Calculated properties

formula	symmetry	system	method	remark	result	observed
La3Zn2Al	P4/mmm	-	HSE06	-	N(E) within ~0.2 eV of E_F 0.876 states/eV per atom	-
AgFeS2O8	C2/m	-	HSE06	not the ground state	lattice parameter along the a axis 8.239 Å; b 5.194 Å; unit-cell parameter c 7.691 Å	-
(100)-oriented SrCuPtGe2 surface	I-4m2	10.7 Å thick film	r2SCAN+SOC	-	computed energy gap 0.00 eV	-
SrMg5	P6/mmm	-	PBEsol	-	N(E) within ~0.4 eV of E_F 0.550 states/eV per atom	-
Ti (titanium)	Im-3m	-	revTPSS	-	N(E) within ~0.4 eV of E_F 2.278 states/eV per atom	-
TiMn2Sb	Fm-3m	neutral vacant Sb site, 32-atom supercell, referenced to the pure elements	r2SCAN+rVV10	doubtful	ΔE_f 2.59 eV	-
CaO (quicklime)	P6_3/mmc	(10-11) facet, 8.3 Å thick film	PBEsol	-	computed lowest direct band-gap energy E_dir 2.418 eV	bulk CaO (Fm-3m): smallest direct gap = 7.08 eV (assigned to Γ though others put the least direct gap at X, at an unstated temperature)
Ca2LaCu4Si4	Immm	neutral vacant Cu site (3-fold site), cell size N_atoms = 33	PBEsol	-	N(E) within ~0.4 eV of E_F 0.463 states/eV per atom	-
Sc2BiSe	R-3m	(10-10) surface, 4.6 Å film	PBEsol	-	electron work function 4.08 eV	-
(11-20)-oriented Y4Ag2InGa surface	R-3m	12.8 Å thick film	r2SCAN+D3(BJ)-ATM	-	γ_surf 1.22 J/m2	-
(100)-oriented CdVO3 surface	Pnma	14.3 Å thick film	PBEsol	-	γ_surf 0.62 J/m2	-
In2GaAlN4	P-42m	neutral Al-on-In antisite, cell size N_atoms = 32	HSE06	-	computed largest eigenvalue gap in the neighborhood of the Fermi level 2.020 eV; computed E_LUMO − E_HOMO 2.020 eV	-
Nb4RuRhAl6	P-3m1	-	RPA@r2SCAN	-	ΔH_f -0.55 eV atom⁻¹	-
Sr4Po3S	Pm-3m	-	PBEsol	-	incompressibility 35 GPa	-
pyrite-type lead dioxide	-	Mg atom occupying a Pb lattice site, 25% Mg substitution	LDA	-	net spin magnetic moment per cell 2 μ_B; maximum site-projected spin moment 0.203 μ_B	-
ScPt2In	-	(110) thin film, roughly 7 Å in thickness, outermost In sites occupied by Cd	v2-sregTM	doubtful	electron work function 4.52 eV	-
ScPdSi	-	(11-20) film, about 11 Å thick (on the ordered crystal's own axes)	r²SCAN	-	N(E) within ~0.2 eV of E_F 0.417 states/eV per atom	-
Na2YAgI6	R3	neutral vacant I site (3-fold site), cell size N_atoms = 30	PBEsol	-	net spin magnetic moment per cell 0.985 μ_B; maximum site-projected spin moment 0.172 μ_B	-
(110)-oriented Zr4N surface	Cmce	8.4 Å thick film	PBEsol	-	N(E) within ~0.2 eV of E_F 1.131 states/eV per atom	-
In7GaSe5S3	Pm	isolated sheet, 2L	HISS	-	CBM effective mass 0.20 m_0	-
chalcopyrite-type CuPN2	-	Pt atom occupying a Cu lattice site, 1/8 substitution	N12	-	computed largest eigenvalue gap in the neighborhood of the Fermi level 1.183 eV; computed E_LUMO − E_HOMO 0.142 eV	-
SnZnSe2	P6_3mc	isolated sheet, 1-layer	HSE06+D3(BJ)	doubtful	E_vac − E_CBM 4.82 eV	-
Sc5GeS4	I4/m	-	r²SCAN	-	volume per atom 18.4 Å^3/atom	-
TaWMo2P4	P3m1	(11-20) surface, 8.1 Å film	optB88-vdW	-	computed energy gap 0.00 eV	-
Sc6RuP2	P31m	neutral H interstitial, 27-atom supercell, referenced to the pure elements	PBEsol	-	ΔE_f -0.72 eV	-
Al2O3 (aluminum oxide)	Cm	neutral vacant O site (2-fold site), 30-atom simulation cell, O-rich chemical potentials	r²SCAN	-	ΔE_f 6.03 eV	-
Ta2Ru3In	P4/mmm	neutral Ta vacancy, 24-atom cell	r2SCAN+SOC	-	N(E) within ~0.4 eV of E_F 0.215 states/eV per atom	-
Zn4In4PO9	Cm	close pair	HSE06	doubtful: it includes the strain energy of another functional's geometry	defect pairing energy (negative when pairing is favourable) -1.659 eV	-
Sc2CuS	Cmcm	-	HSEsol	-	computed energy gap 0.00 eV	-
ordered ZnS0.25Te0.75	P1	neutral vacant Te site (site 1 of 3), cell size N_atoms = 32	r²SCAN	-	average displacement of first-nearest-neighbor atoms away from the defect site -0.189 Å; displacement d_max of the most displaced host atom 0.882 Å	-
(11-20)-oriented OsTlO3 surface	R-3	10.7 Å thick film	HSE12s+SOC	doubtful: it includes the strain energy of another functional's geometry	γ_surf 0.30 J/m2	-
Rb4Zn2PbSn	Amm2	neutral Sn-on-Pb antisite, cell size N_atoms = 32	r²SCAN	-	average displacement of first-nearest-neighbor atoms away from the defect site -0.028 Å; displacement d_max of the most displaced host atom 0.028 Å	-